tolovkite (IrSbS) by MACE-MPA-0+D3(BJ) (machine-learned potential) => volume 18.4 Å³ per atom; vs experiment: IrSbS (Pca21): volume 18.23 Å³/atom (diffraction)
TaNbC2 (space group I41/amd) by DFT (r2SCAN) => volume 11.2 Å³ per atom
MnRhCoZn (space group F4̄3m, No. 216) by DFT (r2SCAN) (remark: doubtful) => volume 13.0 Å³ per atom
Sr₂CaAg₆ (space group P6/mmm, No. 191) by PET-OMAD-S (machine-learned potential) => volume 24.5 Å³ per atom
VW₈ (space group I4/mmm, No. 139) by DFT (PBEsol) => volume 15.4 Å³ per atom
Sc₄HfN₄ (space group I4/m, No. 87) by DFT (PBEsol) => volume 12.6 Å³ per atom
Hf₂ZrCN₂ (space group Immm, No. 71) by PET-OMat-S (machine-learned potential) => volume 12.1 Å³ per atom
Ta₃Nb₂VC₆ (space group C2/m, No. 12) by DFT (PBEsol) => volume 10.7 Å³ per atom